First-principles data

compound; space group; system; method; remark; result; experiment
FeNiB2; Amm2; +1% biaxial strain in the (001) plane; DFT (PBE); -; "density of electronic states g(E) within roughly 0.2 eV on either side of the Fermi level 0.431 states/eV per atom; average Fermi velocity 3.159 10⁵ m/s; spin polarization around the Fermi energy 9.20 %; maximum local spin moment 1.030 Bohr magnetons"; -
TiPtSe₄; P2/m, No. 10; -; vdW-DF2; -; volume 24.8 Å³ per atom; -
ordered Zr₀.₅Hf₀.₅Si; Pmmm, No. 47; -; PET-OMAD-S (machine-learned potential); -; formation enthalpy -0.58 eV/atom; -
ZrTiV₂Si₄; Pmmm, No. 47; -; DFT (PBEsol); -; "ρ_calc 5.178 g/cm^3; mean nearest-neighbour distance 2.522 angstrom; length of lattice vector a 3.532 angstrom; b-axis length 4.295 angstrom; cell parameter along the c axis 7.469 angstrom; Zr-site bond length averaged over the 12 nearest neighbours 2.798 angstrom"; -
ordered GaP₀.₅As₀.₅; R3m, No. 160; -; r2SCAN meta-GGA; doubtful: it includes the strain energy of another functional's geometry; formation enthalpy -0.47 eV/atom; -
Gd2SeTe; R-3m; -; SevenNet-l3i5 (machine-learned potential); without LO-TO splitting; highest optical phonon frequency at Γ 165 cm⁻¹; -
zinc-blende gallium(III) antimonide; F4̄3m, No. 216; under biaxial strain of +2.4% in the (110) plane, other dimensions fixed; DFT-LDA; without LO-TO splitting; highest optical phonon frequency at Γ 215 cm⁻¹; unstrained GaSb (zinc blende, F-43m): highest zone-centre phonon = 225.6 cm⁻¹ (Raman scattering)
Pb₃SiGe₄; P4̄3m, No. 215; -; DFT-LDA; without LO-TO splitting; highest optical phonon frequency at Γ 330 cm⁻¹; -
In₂GaAsSb₂; C2/m, No. 12; C2 site ordering, fraction of unlike pairs = 50%; DFT (PBEsol); -; volume 24.4 Å³ per atom; -
Li₂TiMoO₆; R3̄, No. 148; -; SevenNet-l3i5 (machine-learned potential); without LO-TO splitting; highest optical phonon frequency at Γ 821 cm⁻¹; -
Zn₂PH; P6̄m2, No. 187; -; r2SCAN meta-GGA; -; volume 16.0 Å³ per atom; -
ordered PbS₀.₅Se₀.₅; -; freestanding sheet, +1% in-plane uniaxial strain perpendicular to the shortest lattice vector; DFT (PBE); -; "strain-induced change in total energy 0.339 meV atom⁻¹; σ_2D (uniaxial, tensile positive) 0.227 N/m"; -
NbWIr₆; P6̄m2, No. 187; under uniaxial strain of -1% in the [0001] direction; optB86b-vdW; -; density of electronic states g(E) within roughly 0.2 eV on either side of the Fermi level 0.439 states/eV per atom; -
iron orthotantalate; P2₁/c, No. 14; -; PET-OMat-S (machine-learned potential); -; volume 11.5 Å³ per atom; -
Ba₂LaNbO₆; C2/m, No. 12; ε_biax = +0.75% in the (010) plane; AM05; -; average electron effective mass 0.75 mₑ; -
Ag₂Cd; P6₃/mmc, No. 194; -; PET-MAD-S 1.6 (machine-learned potential); -; formation enthalpy 0.06 eV/atom; -
β-trisilicon tetranitride; -; under biaxial strain of +2% in the (0001) plane, other dimensions fixed; GFN1-xTB (tight binding); -; average electron effective mass 1.25 mₑ; Si3N4 (amorphous): electron mass = 0.5 m_e (film, approximate value)
HfSnO₄; Cmmm, No. 65; -; DFT (PBE); -; formation enthalpy -2.59 eV/atom; -
AlCoPtNi; Pmm2, No. 25; -; PET-OMat-S (machine-learned potential); -; bulk modulus B_0 180 GPa; -
BaSrHfTiO₆; Cm, No. 8; under uniaxial strain of -2% in the [001] direction; DFT (PBE); -; average electron effective mass 0.67 mₑ; -
LiNbO3-type nickel titanium oxide; -; ε_biax = -2% in the (0001) plane; DFT (PBE); -; volume 10.0 Å³ per atom; unstrained NiTiO3 (R-3): volume = 10.11 Å³/atom (diffraction)
Sn₃CGe₂; I4̄m2, No. 119; -; DFT (PBEsol); -; "length of lattice vector a 4.048 angstrom; cell parameter along the c axis 17.41 angstrom; ρ_calc 5.976 g/cm^3; mean nearest-neighbour distance 2.450 angstrom; d_min(Ge–first shell) 2.583 angstrom; longest Ge–neighbour distance in the first coordination sphere 2.593 angstrom"; -
CuInSn₂P₄; I4̄, No. 82; strained +2.4% in shear between [100] and [001]; PET-OMAD-S (machine-learned potential); -; "strain-induced change in total energy 1.801 meV atom⁻¹; σ_shear 1.034 GPa"; -
AuI2Cl; Cmcm; at 1.5 GPa; DFT (PBE); -; volume 31.5 Å³ per atom; -